BaSnSeTe (#25) was studied in SevenNet-0 (machine-learned potential), where its V/N equals 39.0 Å3/atom. Within r2SCAN, BaAuSi (#187) is found to have a ρ$_{calc}$ of 7.369 g cm⁻³, an average nearest-neighbor distance of 2.851 Å, a lattice constant a of 4.341 Å, a cell length c of 5.004 Å and a mean Ba-site bond distance (CN = 12) of 3.541 Å. rhombohedral alite (Ca$_3$SiO$_5$) (-2.4% biaxial strain in the (10-10) plane) was studied in DD-RSH-CAM, where its computed energy band gap equals 6.67 eV. Within rVV10, InAlS$_3$ (#12) is found to have a G$_H$ of 14.91 GPa, a modulus of elasticity (Hill average) of 38.67 GPa and a Voigt-Reuss-Hill Poisson ratio ν$_{VRH}$ of 0.297. Within SCAN, GaAlB2Sb4 (Pmm2) (+2% biaxial strain in the (001) plane) (remark: doubtful: the gap is so narrow that the bands may be crossed or inverted) is found to have a computed direct band gap of 0.018 eV. Within LDA, In$_6$WO$_{12}$ (#148) is found to have a computed energy band gap of 1.91 eV. ScInN2 (R-3m) was studied in PET-OMAD-S (machine-learned potential) (remark: without LO-TO splitting), where its highest Γ-point phonon frequency equals 618 cm-1. When SiO2 (P3221) is measured, the formation enthalpy is -910.9 kJ/mol (298 K, Kubaschewski thermochemical tables). alpha-quartz SiO$_2$ (#154) was studied in MACE-MPA-0 (machine-learned potential), where its ΔE$_f$ equals -2.97 eV per atom. Within PBEsol, CuAuIn$_2$ (#123) (at 10 GPa) is found to have a near-Fermi-level density of states (DOS, window half-width ≈ 0.2 eV) of 0.283 states/eV per atom. Within r²SCAN+rVV10, ZnN$_6$ (#14) is found to have a V/N of 13.3 Å3/atom. InAl$_3$P$_3$Sb (#25) was studied in LDA, where its frequency of the lowest Γ-point optical mode (negative values denote imaginary frequencies) equals 61.78 cm-1. Within r2SCAN, Hf$_2$Pt$_2$Se$_7$Te (#156) (remark: doubtful: it includes the strain energy of another functional's geometry) is found to have a ΔE$_f$ of -0.99 eV per atom. Nb2PtPd3 (Pmm2) was studied in HSE12s, where its V/N equals 15.4 Å3/atom. RbNaCdF$_6$ (#149) was studied in PBEsol (remark: without LO-TO splitting), where its highest Γ-point phonon frequency equals 446 cm-1. Within PBEsol, BaSbO$_3$ (#148) is found to have a V/N of 15.1 Å3/atom. YScCSe (#187) was studied in PET-OMAD-S (machine-learned potential) (remark: without LO-TO splitting), where its highest Γ-point phonon frequency equals 531 cm-1. Within HSE06, Mg$_2$CdZnO$_4$ (#8) (+0.5% biaxial strain in the (001) plane) is found to have a computed energy band gap of 2.95 eV. Within MACE-MPA-0 (machine-learned potential), Na$_2$TiTeO$_6$ (#148) is found to have a G$_H$ of 38.19 GPa, a modulus of elasticity (Hill average) of 104.9 GPa, a C11 of 265.9 GPa, a C12 of 83.39 GPa, a C13 of 74.55 GPa and a C33 of 245.7 GPa. FrYSe2 (R-3m) (-1.6% uniaxial strain along [11-20]) was studied in HSE06, where its computed energy band gap equals 2.57 eV. Within MACE-MPA-0+D3(BJ) (machine-learned potential), Hf$_2$TiS$_6$ (#164) (-2% biaxial strain in the (0001) plane) is found to have a strain energy of 9.814 meV per atom and an average in-plane stress (σ$_{xx}$ + σ$_{yy}$)/2 (tensile > 0) of -3.970 GPa. Within AM05, InGa$_2$Al$_3$Sb$_6$ (#156) (-2% biaxial strain in the (11-20) plane) is found to have a V/N of 29.3 Å3/atom. AgSnF$_6$ (#2) (-1.5% biaxial strain in the (001) plane) was studied in PBEsol, where its computed energy band gap equals 0.00 eV. Sr$_2$BaCaMg$_2$P$_2$As$_2$ (#8) was studied in r2SCAN, where its average bond length from Ca to its 9 closest atoms equals 3.230 Å and its average bond length from Ba to its 9 closest atoms equals 3.364 Å. Within r2SCAN, In$_4$AlGaP$_2$As$_4$ (#8) (+1.5% biaxial strain in the (001) plane) is found to have a frequency of the lowest Γ-point optical mode (negative values denote imaginary frequencies) of 47.61 cm-1. Within r²SCAN+rVV10, GeSbTe$_3$ (#11) is found to have a lattice constant a of 7.069 Å, a b of 4.112 Å, a cell length c of 10.41 Å, a ρ$_{calc}$ of 6.333 g cm⁻³, an average nearest-neighbor distance of 2.874 Å and a conventional unit cell angle β of 90.77 deg. stannite-type CuMn2InSe4 (I-42m) (-2.25% biaxial strain in the (001) plane, other dimensions held) was studied in PBEsol, where its magnetic moment equals 0.00 μB/atom. Within PBEsol, ordered CoGa$_{0.5}$Al$_{0.5}$ (#123) is found to have a V/N of 11.3 Å3/atom. Experiment gives unstrained Si (Cmcm) a smallest direct gap of 1.39 eV (powder, optical absorption edge). open-framework Si (Si24) (Cmcm) (-0.8% uniaxial strain along [010]) was studied in HSE06, where its computed direct band gap equals 1.056 eV, its strain energy equals 0.834 meV per atom and its axial stress under uniaxial loading (tensile positive) equals -1.546 GPa. Within r²SCAN+D3(BJ), HfSnS$_2$Se$_2$ (#164) is found to have a computed energy band gap of 0.51 eV. Zn$_3$TeS$_2$ (#24) (+3% biaxial strain in the (001) plane) was studied in PBEsol (remark: doubtful), where its average high-frequency dielectric constant equals 10.25 and its directionally averaged long-wavelength refractive index equals 3.201. Within r²SCAN+D3(BJ), TaPt$_2$Se$_2$S$_3$Te (#8) is found to have a ρ$_{calc}$ of 8.250 g cm⁻³, an average nearest-neighbor distance of 2.439 Å, a lattice constant a of 13.18 Å, a b of 3.563 Å, a cell length c of 8.450 Å and a conventional unit cell angle β of 104.9 deg. Within r2SCAN, Sr$_3$CuAg$_2$As$_3$ (#155) (at 2 GPa) is found to have a relative volume variation of -3.268 %.